Volume, by material and method

kotoite-type Mn3(BO3)2: expt.: 10.35 Å³/atom (diffraction) | calculated: PBE+U 10.83 Å³/atom; r2SCAN meta-GGA 10.35 Å³/atom; r²SCAN+U 10.47 Å³/atom; HSE06 hybrid DFT 10.44 Å³/atom
CeIrGe (Pnma): expt.: 19.52 Å³/atom (diffraction) | calculated: r2SCAN meta-GGA 19.69 Å³/atom
HoPo (Fm-3m): expt.: 29.79 Å³/atom (diffraction) | calculated: r²SCAN+rVV10 30.4 Å³/atom
CaCoP2O7 (P-1): expt.: 11.65 Å³/atom (diffraction) | calculated: PBE+U 12.28 Å³/atom; r²SCAN+U 11.32 Å³/atom
Ba3Cu2Al2F16 (P21): expt.: 13.51 Å³/atom (diffraction) | calculated: r2SCAN meta-GGA 13.45 Å³/atom; r²SCAN+U 13.43 Å³/atom
MnCoSi (Pnma): expt.: 12.34 Å³/atom (diffraction); 12.27 Å³/atom (diffraction) | calculated: DFT-LDA 10.85 Å³/atom; GGA-PBEsol 11.42 Å³/atom; r2SCAN meta-GGA 12 Å³/atom; PET-OMat-S (machine-learned potential) 11.94 Å³/atom; MACE-MPA-0 (machine-learned potential) 11.96 Å³/atom
tetragonal FeS: expt.: 16.98 Å³/atom (diffraction); 17.03 Å³/atom (298 K, diffraction) | calculated: BEEF-vdW 18.94 Å³/atom; r²SCAN+rVV10 18.36 Å³/atom; r2SCAN meta-GGA 19.5 Å³/atom; DFT-LDA 15.14 Å³/atom; rVV10 16.39 Å³/atom
mimetite (Pb5(AsO4)3Cl): expt.: 15.95 Å³/atom (diffraction) | calculated: r²SCAN+rVV10 15.86 Å³/atom; r2SCAN meta-GGA 16.23 Å³/atom
β-Fe2O(PO4) (I41/amd): expt.: 11.08 Å³/atom (293 K, diffraction); 11.13 Å³/atom (17 K, diffraction) | calculated: GGA-PBEsol 11.07 Å³/atom; GGA-PBE 11.47 Å³/atom; r2SCAN meta-GGA 11.13 Å³/atom; r²SCAN+rVV10 11.08 Å³/atom; HSE06 hybrid DFT 11.19 Å³/atom
C8H8N18O8 (P-1): expt.: 10.31 Å³/atom (85 K, diffraction) | calculated: HSE06+D3 10.4 Å³/atom; r²SCAN+rVV10 9.83 Å³/atom; r²SCAN+D3(BJ) 10.06 Å³/atom; r²SCAN+D4 10.07 Å³/atom; rVV10 10.1 Å³/atom
ErCuAs2 (P4/nmm): expt.: 18.30 Å³/atom (293 K, diffraction) | calculated: r2SCAN meta-GGA 18.22 Å³/atom; r²SCAN+rVV10 17.99 Å³/atom
TmPt3 (Pm-3m): expt.: 16.48 Å³/atom (diffraction) | calculated: GGA-PBE 17.09 Å³/atom; PBE0 16.6 Å³/atom; HSE06 hybrid DFT 16.6 Å³/atom; DFT-LDA 15.95 Å³/atom; r2SCAN meta-GGA 16.71 Å³/atom